DFT results

Task: estimate the r²SCAN0 result for beta-RuP4 (space group P-1) (on the r2SCAN structure).
Answer: calculated least direct gap 2.96 eV
In experiments on it, the band gap is 0.64 eV (h, triclinic, powder, 400 to 550 K, thermal gap, twice the resistivity activation energy, resistivity vs temperature).

Q: What does G0W0 from r²SCAN give for RbAuCl4 (space group C2/c) (on the r2SCAN+rVV10 structure)?
A: The calculated least direct gap is 4.44 eV.

Task: estimate the HSE06 with spin-orbit coupling result for SrCd2Sb2 (space group P-3m1) (on the r2SCAN+rVV10 structure).
Answer: calculated least direct gap 0.44 eV

Task: estimate the PBE0 result for Sr2Bi2O5 (space group Pnma).
Answer: calculated least direct gap 4.02 eV

Q: What does CAM-B3LYP give for pyrochlore Y2Ti2O7 (space group Fd-3m) (on the r2SCAN structure)?
A: The calculated least direct gap is 7.57 eV.

Task: estimate the r²SCAN+D4 result for KCu3S2 (space group C2/m).
Answer: calculated least direct gap 0.87 eV
In the lab, it shows a band gap of 1.46 eV (powder, UV-vis absorption).

Task: estimate the PBE+D3 result for Ag3PO4 (space group P-43n).
Answer: calculated least direct gap 0.29 eV

Q: What does r²SCAN0 give for NbI5 (space group P-1)?
A: The calculated least direct gap is 2.51 eV.